DFT results

When Ga1 Ti3 (Pm-3n) is calculated with SG4, the theoretical energy band gap is 0.00 eV.
We ran LDA on Ga1 Sc3 Zn2 (P-3m1) (+1.6% biaxial strain parallel to (0001), zero out-of-plane strain) and found that its theoretical energy band gap is 0.00 eV.
When Mg1 S4 W1 (C2/c) is calculated with HSE12, the theoretical energy band gap is 1.53 eV.
We ran PBEsol on Co1 Cu2 Se2 Si1 Te2 (C2) (remark: not the ground state) and found that its theoretical energy band gap is 0.00 eV.
Experiment gives unstrained NbFeSb (F-43m) a band gap of 0.41 eV (room-temperature FTIR reflectance). We ran M11 on half-Heusler NbFeSb (-3% biaxial strain parallel to (001), zero out-of-plane strain) and found that its theoretical energy band gap is 5.82 eV.
In experiments on unstrained RuSi (P213), the band gap is 0.26 eV (electrical transport). We ran HSE06 on CsCl-type RuSi (-3.6% uniaxial strain parallel to [111]) and found that its theoretical energy band gap is 0.00 eV.
When unstrained NiTi (phase not stated) is measured, the band gap is 0 eV (metallic, no gap). We ran LDA on base-centered orthorhombic (BCO) NiTi ((001) in-plane biaxial strain of -0.5%) and found that its theoretical energy band gap is 0.00 eV.
When unstrained HfO2 (monoclinic, P21/c) is measured, the band gap is 5.8 eV. We ran HSE06 on t-HfO2 ((110) in-plane biaxial strain of +3%) and found that its theoretical energy band gap is 6.29 eV.
When KAg2RhF6 (R-3) (on the lattice of RbAg2RhF6) is calculated with HSE06, the theoretical energy band gap is 3.75 eV.
We ran PBEsol on I2 K1 O6 Rb1 (Pm) and found that its theoretical energy band gap is 2.18 eV.
When Ge1 Si5 (I-4m2) (-3% strain along [110], no Poisson relaxation) is calculated with LDA (remark: doubtful: the gap is so narrow that the bands may be crossed or inverted), the theoretical energy band gap is 0.09 eV.
When Cd1 S3 Sn1 (R-3) (in the ZnSnS3 lattice) is calculated with r²SCAN+D3(BJ), the theoretical energy band gap is 1.23 eV.